Calculated properties

PET-OMat-S (machine-learned potential) predicts that Cu2GeMgTe4 (Amm2, no. 38) has a volume of 29.4 Å3/atom.
HSE06 hybrid DFT gives NiPtSi2Ti2 (R3m, no. 160) (uniaxial strain ε = +2.4% along [11-20]) a theoretical smallest direct gap of 1.742 eV.
vdW-DF2 predicts that Ta2Re4Mo (C2/m) has an electronic DOS in a window of about ±0.2 eV centered on the Fermi energy of 0.800 states/eV per atom.
SevenNet-l3i5+D3(BJ) (machine-learned potential) predicts that CO2 (carbon dioxide) (P42/mnm, no. 136) (external pressure of 4 GPa) (remark: without LO-TO splitting) has an ω_max(Γ) of 2322 cm⁻¹. When CO2 (alpha-CO2 (cubic), Pa-3) is measured, the highest zone-centre phonon is 2344 cm⁻¹ (film, 65 K, infrared transmission spectroscopy).
mBJ gives BaSc2HfO6 (P4/mmm) (on the lattice of BaAl2HfO6) (remark: doubtful) a hole effective mass (harmonic mean over directions) of 1.074 m_e.
MACE-MPA-0 (machine-learned potential) gives CoMoRu6 (Cmm2, no. 35) (remark: without LO-TO splitting) an ω_max(Γ) of 206 cm⁻¹.
GGA-PBEsol predicts that Ge4HfPt4Zr2 (Immm, no. 71) (remark: doubtful: the average over energy may be far from the value at the Fermi level itself, and can even change the other way) has an electronic DOS in a window of about ±0.4 eV centered on the Fermi energy of 0.356 states/eV per atom.
GGA-PBEsol gives As2NiSrV (I-4m2, no. 119) a net spin moment of 0.20 μB/atom.
r2SCAN meta-GGA predicts that KNaLiAg3P2 (R3m) (on the lattice of KNaLiAu3P2) has a strong optical absorption onset E_onset at 10 μm⁻¹ of 1.490 eV, a refractive index at 589 nm of 3.872, a refractive index at 193 nm of 1.134 and an extinction coefficient at 193 nm of 1.355.
PET-OMat-S (machine-learned potential) gives HgZn4SSe4 (I-4m2) a lowest optical-branch frequency at the BZ center (negative for an imaginary mode) of 26.55 cm⁻¹.
RS-DDH gives Cd3Hf4MgN8 (C2, no. 5) (at the lattice parameters of MgZn3Hf4N8) a theoretical smallest direct gap of 3.404 eV.
r2SCAN meta-GGA gives CoFeNi6 (Cmcm, no. 63) (-0.5% biaxial strain parallel to (010)) a theoretical energy gap of 0.00 eV.
GGA-PBEsol predicts that NaNbTe2 (P-6m2, no. 187) (remark: without LO-TO splitting) has an ω_max(Γ) of 267 cm⁻¹.
PBEsol+D3(BJ)-ATM predicts that GaVZn (P63/mmc, no. 194) has an electronic DOS in a window of about ±0.2 eV centered on the Fermi energy of 0.610 states/eV per atom, a spin polarisation of the electronic states near the Fermi level of 42.77 %, a maximum site-projected spin moment of 0.927 Bohr magnetons, a MAE (positive for easy axis) of -0.065 meV atom⁻¹, a K_MCA (> 0 for an easy axis) of -0.779 MJ/m³ and a μ_orb of the most magnetic element of -0.014 Bohr magnetons.
AM05 gives α-quartz germania (P3121, no. 152) (uniaxial strain ε = -2% along [0001]) an average electron effective mass of 0.43 m_e.
GFN1-xTB (tight binding) predicts that Si (silicon) has a volume of 22.0 Å3/atom. When Si (Fd-3m) is measured, the volume is 20.02 Å³/atom (diffraction).